Crystal	Space group	System	experiment	Functional	Result
KTi3Bi5	P6/mmm	-	-	r2SCAN+rVV10	computed band gap 0.0 eV
monoclinic LiBa2ZnFeN3(100) surface	Cc	-	-	r2SCAN	surface energy 0.6 J/m²
hexagonal disodium diselenide	P63/mmc	-	-	HSE06	computed band gap 1.5 eV
Heusler Ni2TiAl	-	-	-	r2SCAN	volume 12 Å³ per atom
tetragonal MnCo5Al4	P4/mmm	-	-	r2SCAN	shear modulus 123 GPa; Young's modulus 301 GPa
monoclinic K2Ca3I8	C2/m	-	-	GW (G0W0@r2SCAN)	computed band gap 6.5 eV
AgNi3O2F6	P2/m	-	-	r2SCAN+U	shear modulus 38 GPa; Young's modulus 98 GPa
tetragonal GeV3O9	P4/ncc	-	-	r2SCAN+U	formation energy -2.2 eV per atom
CuAu-I-type MnPd	-	-	MnPd (CuAuI type, P4/mmm): ordered moment = 4.4 μB (for Mn, 298 K, neutron diffraction)	r2SCAN	largest atomic moment 4.13 μB; magnetisation 0.00 T; size of the spin polarisation at Fermi level 0.00 %; lead of parallel spins over the best other order -160 meV per magnetic atom
B2 MnRh	-	-	-	r2SCAN	bulk modulus 174 GPa
tetragonal zirconium orthogermanate	I41/a	-	volume = 10.41 Å³/atom (diffraction)	HSE06	volume 10 Å³ per atom
Hf6TcFe5	Immm	(100) surface, no spin	-	r2SCAN	work function 4.4 eV
Sr3Ta2O7	I4/mmm	-	-	r2SCAN	density 7.31 g/cm³; energy above competing phases 77 meV/atom; cohesive energy 6.51 eV/atom; states at Fermi level 0.20 per eV per atom
La3InO6	Cmc21	-	-	r2SCAN	shear modulus 45 GPa; Young's modulus 121 GPa
rhombohedral Mg2Pt3Sn2	R3m	-	-	r2SCAN	density 11.21 g/cm³; energy above competing phases 43 meV/atom; cohesive energy 4.54 eV/atom; states at Fermi level 0.37 per eV per atom
Sr2CuTeO6	I4/m	-	ordered moment = 0.69 μB (for Cu, at 1.5 K, by neutron diffraction)	HSE06	largest atomic moment 0.77 μB; magnetisation 0.00 T; lead of parallel spins over the best other order -5 meV per magnetic atom